formula; space group; case; theory; remark; result; experiment
Ru₂CoPtAl₄; P4/mmm, tetragonal; (1 1 0) face, 10.5 Å film; r²SCAN; -; D(E) averaged from about 0.2 eV below to about 0.2 eV above E_F 0.494 states/eV per atom; -
Ga₄SbAs₃; P4̄3m, cubic; neutral Ga vacancy (V_Ga), 32-atom cell, from the pure elements; PBEsol; doubtful: it includes the strain energy of another functional's geometry; formation energy 2.87 eV; -
scandium sesquioxide; C2/m, monoclinic; -; r²SCAN; -; theoretical VBM–CBM gap 4.37 eV; Sc2O3 (Ia-3): band gap = 5.9 eV (single crystal)
TaGe2; P6222; (0001) surface, 6.7 Å film; PBEsol; -; D(E) averaged from about 0.2 eV below to about 0.2 eV above E_F 0.940 states/eV per atom; -
Ba₂MnFeO₆; P4/mmm, tetragonal; -; PBE; doubtful: it includes the strain energy of another functional's geometry; ΔE_f -2.00 eV per atom; -
VNbO₄; I4̄m2, tetragonal; -; PBEsol; -; "D(E) averaged from about 0.2 eV below to about 0.2 eV above E_F 0.589 states/eV per atom; near-E_F spin polarization 89.86 %; maximum site-projected spin moment 1.336 Bohr magnetons"; -
2H-TaS2; P63/mmc; sheet, 4 layers; WC; -; workfunction 6.01 eV; TaS2 (P63/mmc): work function = 5.6 eV
TiSn₂S₆; C2/m, monoclinic; two-dimensional structure, 1 layer; PBE+D3(BJ); -; cleaving energy 0.35 J/m²; -
Mn2FeSn; Ama2; (100) surface, 4.2 Å film; PBEsol; -; workfunction 4.50 eV; -
3R-tungsten(IV) sulfide; R3m, rhombohedral; two-dimensional structure, 1 layer; revTPSS; doubtful; m_h* (harmonic average over directions) 0.400 mₑ; -
InAl₄Sb₅; Cm, monoclinic; neutral Al vacancy (V_Al) (site 1 of 4), 30-atom cell; revTPSS; doubtful; theoretical largest gap near E_F 0.510 eV; -
CoAgCu; I4mm, tetragonal; (1 1 0) face, 5.5 Å film; MACE-MPA-0 (machine-learned potential); -; surface energy 1.19 J/m²; -
CdMg₃SeTe₂S; Pmm2, orthorhombic; -; PET-MAD-S 1.6 (machine-learned potential); -; average volume per atom 29.2 A^3/atom; -
corundum (aluminum(III) oxide); -; (0001) face, 8.7 Å film; LDA; -; CBM depth below vacuum 2.13 eV; Al2O3 (amorphous): electron affinity = 3 eV
SnSi₅C₄Ge₂; P3m1, trigonal; Bi-on-Si substitution (Bi_Si) (site 4 of 5), 1 in 15; PBEsol; -; D(E) averaged from about 0.4 eV below to about 0.4 eV above E_F 0.154 states/eV per atom; -
Cu₂Al₃; -; (010) thin film, about 9 Å thick ({331} on the underlying cubic axes), with In for the outermost Al; r²SCAN; -; D(E) averaged from about 0.2 eV below to about 0.2 eV above E_F 0.330 states/eV per atom; -
ScNb; P-6m2; (11-20) surface, 6.1 Å film; PBE; -; workfunction 3.15 eV; -
RbLaS₂; R3̄m, rhombohedral; Y-on-La substitution (Y_La), 1 in 7; HSE06+D3(BJ); -; "theoretical largest gap near E_F 3.571 eV; theoretical energy gap between occupied and unoccupied states 3.571 eV"; RbLaS2 (R-3m): band gap = 3.84 eV (doped, band edge in photoluminescence excitation)
BaCaHf₂O₆; I4̄2m, tetragonal; -; r²SCAN; doubtful; ΔE_f -3.70 eV per atom; -
Hf₃Si₃N₈; R3, rhombohedral; neutral Hf vacancy (V_Hf), 28-atom cell, from the pure elements; PBEsol; -; formation energy 11.38 eV; -
Sr₂TlAsI₂; P6̄m2, hexagonal; neutral As vacancy (V_As), under +0.75% of biaxial strain in the (0001) plane (on the ordered crystal's own axes), 24-atom cell; PBE; -; "average displacement of first-nearest-neighbor atoms away from the defect site 0.253 Å; maximum host-atom displacement Δr_max 0.651 Å"; -
Hf₆Te₅SeS₆; -; two-dimensional structure; HSEsol; -; valence band maximum below the vacuum level 5.70 eV; -
CoCu; -; (112̄0) thin film, about 7 Å thick; LDA; -; magnetic moment per atom 0.78 μ_B/atom; -
α-CTa₂; P3̄m1, trigonal; (112̄0) face, 7.7 Å film; PET-OMAD-S (machine-learned potential); -; surface energy 3.59 J/m²; -
rock-salt silver monobromide; -; S-on-Br substitution (S_Br), 1 in 16; optB88-vdW; -; "theoretical largest gap near E_F 0.813 eV; theoretical energy gap between occupied and unoccupied states 0.000 eV"; undoped AgBr (Fm-3m): band gap = 2.69 eV (4.2 K, optical absorption)
GeSi₃C₃Sn; Pm, monoclinic; B-on-C substitution (B_C) (site 1 of 6), 16.7% B; r²SCAN; -; D(E) averaged from about 0.4 eV below to about 0.4 eV above E_F 0.064 states/eV per atom; -
LiLaCdP₂; Pmmm, orthorhombic; -; MS2; doubtful: it includes the strain energy of another functional's geometry; ΔE_f -0.78 eV per atom; -
CaAl₂Ge₂; P3̄m1, trigonal; (112̄0) face, 4.2 Å film; revPBE+D3(BJ); -; theoretical smallest valence-to-conduction band gap at the same k-point 0.915 eV; -
BaSrZrTiO₆; F4̄3m, cubic; -; rSCAN; -; average electron effective mass 0.64 mₑ; -
gamma-GaSe; R3m; -; PBE+D4; -; "theoretical largest gap near E_F 0.794 eV; theoretical energy gap between occupied and unoccupied states 0.794 eV"; band gap = 2.1 eV (Photoluminescence)
CuAl₂S₄; R3m, rhombohedral; two-dimensional structure, 2 layers; PBE+D3(BJ); -; cleaving energy 0.81 J/m²; -
CaMnSi; P4/nmm, tetragonal; (1 0 0) face, 3.9 Å film; PBE; doubtful: it includes the strain energy of another functional's geometry; surface energy 1.13 J/m²; -